According to DFT-r2SCAN, MgZn2SSe2 (space group P3m1) has a heat of formation of -0.88 eV atom⁻¹.
At the DFT-PBEsol level, AgNiP (space group P4/nmm, No. 129) (lattice fixed to that of MgNiP) shows a N(E) within ~0.2 eV of EF of 0.694 states/eV per atom, a direction-averaged ωp of 5.511 eV, an intraband plasma energy for polarisation parallel to the basal plane of 5.849 eV, a Drude plasma frequency for light polarized along c of 4.764 eV, a (ρλ)_avg over directions of 8.136 10⁻¹⁶ Ω m² and a (ρλ)_ab of 7.338 10⁻¹⁶ Ω m².
At the optB88-vdW level, TaW2Ru (space group F-43m, No. 216) (remark: doubtful: it includes the strain energy of another functional's geometry) shows a heat of formation of -0.05 eV atom⁻¹.
As measured, unstrained V2O5 (Pmmn) has a smallest direct gap of 2.3 eV (powder, diffuse reflectance). According to BLYP, V2O5 (space group C2/m, No. 12) (lattice fixed to that of Nb2O5) has a calculated smallest direct gap of 0.843 eV.
At the WC level, LaY5Mo2O12 (space group P1, No. 1) shows a calculated band gap of 0.80 eV.
At the DFT-r2SCAN level, Ru2AgGa4 (space group I4/mmm) shows a heat of formation of -0.14 eV atom⁻¹.
According to PBEsol+DMFT, hcp Fe (space group P6_3/mmc, No. 194) (ε_biax = -1.5% in the (11-20) plane) has a largest long-lived d-shell local moment in the paramagnetic state of 0.283 Bohr magnetons, a maximum equal-time d-shell moment of 1.832 Bohr magnetons and a m*/m_band of 1.506.
At the DFT-HSE06 level, CaFe2Si2 (space group I4/mmm, No. 139) (+2% [100] uniaxial strain) (remark: doubtful) shows a lowest Γ-point phonon frequency excluding acoustic modes (imaginary reported as negative) of 140.1 cm⁻¹.
According to PBE0, KZn2BO3Cl2 (space group R32) (+0.75% biaxial strain in the (0001) plane) has a calculated smallest direct gap of 6.659 eV, a strain energy per atom of 0.795 meV atom⁻¹ and a mean in-plane stress (negative in compression) of 0.814 GPa.
At the rVV10 level, Fe2Pd7 (space group Fmmm) shows a magnetic moment per atom of 0.96 Bohr magnetons per atom.
According to HSE12s+SOC, LaScCuSi2 (space group I-4m2, No. 119) has a N(E) within ~0.2 eV of EF of 0.448 states/eV per atom.
At the AM05 level, PdAg (space group Pmmn) shows a N(E) within ~0.2 eV of EF of 0.578 states/eV per atom and an average band velocity magnitude at EF of 4.227 10⁵ m/s.
At the optB88-vdW level, TiRhCuSn (space group F-43m) shows a lowest Γ-point phonon frequency excluding acoustic modes (imaginary reported as negative) of 118.1 cm⁻¹.
At the PET-OMat-S (machine-learned potential) level, PbSnS2 (space group C2/m, No. 12) (remark: without LO-TO splitting) shows a highest-frequency Γ mode without LO–TO splitting of 223 cm⁻¹.
At the SevenNet-0 (machine-learned potential) level, BaHfAs2O8 (space group C2/m, No. 12) shows a VRH shear modulus G of 29.56 GPa, an E_VRH of 73.90 GPa, a νH of 0.250, a longitudinal wave velocity of the polycrystalline aggregate of 4.239 km s⁻¹, a transverse sound velocity vt of the polycrystalline aggregate of 2.447 km s⁻¹ and a Debye temperature ΘD from the average sound velocity of 316.8 K.
According to optPBE-vdW, PbTi2O5 (space group C2, No. 5) has a V/N of 12.8 Å³ per atom.